First-principles data

PtTe (R-3m, rhombohedral) by r2SCAN+D3(BJ) → density of electronic states g(E) within roughly 0.2 eV on either side of the Fermi level 0.440 states/eV per atom, mean Fermi velocity ⟨v_F⟩ 8.420 10⁵ m/s
Cu3SbSe4 (I-42m), -1% uniaxial strain along [001] by OFR2 → calculated electronic band gap 0.0 eV; vs observed: unstrained Cu3SbSe4 (I-42m): band gap 0.31 eV (300 K, reported gaps scatter widely, probably defects, absorption)
tetragonal zinc phosphide, (001)-plane biaxial strain: -3% by DFT (PBEsol) → volume 17 Å³ per atom; vs observed: unstrained Zn3P2 (P42/nmc): volume 18.59 Å³/atom (diffraction)
V2ReAl (P42/mmc) by DFT-LDA → formation energy from the elements -0.3 eV/atom
rock-salt strontium oxide (Fm-3m, cubic), (110)-plane biaxial strain: +3% by SCAN → volume 18 Å³ per atom; vs observed: unstrained SrO (Fm-3m): volume 17.18 Å³/atom (diffraction)
Zr6GaP2 (P-62m, hexagonal) by DFT (PBEsol) → density of electronic states g(E) within roughly 0.2 eV on either side of the Fermi level 0.403 states/eV per atom
IrRuO3 (Pm-3m, cubic) by BEEF-vdW (remark: doubtful) → volume 12 Å³ per atom
ScMnBr5 (C2/c, monoclinic) by HISS (remark: doubtful) → hole effective mass (harmonic mean over directions) 1.278 m_0
Ba5Bi4 (Cmce, orthorhombic) by HSE06 hybrid DFT → calculated electronic band gap 0.5 eV
TiPdGe (Pnma, orthorhombic), +1% uniaxial deformation along [001], cell otherwise fixed by MACE-MPA-0 (machine-learned potential) → strain energy E_s 1.219 meV/atom, uniaxial stress (tension positive) 2.431 GPa
MnCN2 (R-3m) by MN15-L → largest atomic spin magnetic moment 4.570 μB
InGa2Sb3As6 (P3m1, trigonal), cell parameters taken from InGa2Al3As6 by HSE06 hybrid DFT → density of electronic states g(E) within roughly 0.4 eV on either side of the Fermi level 0.323 states/eV per atom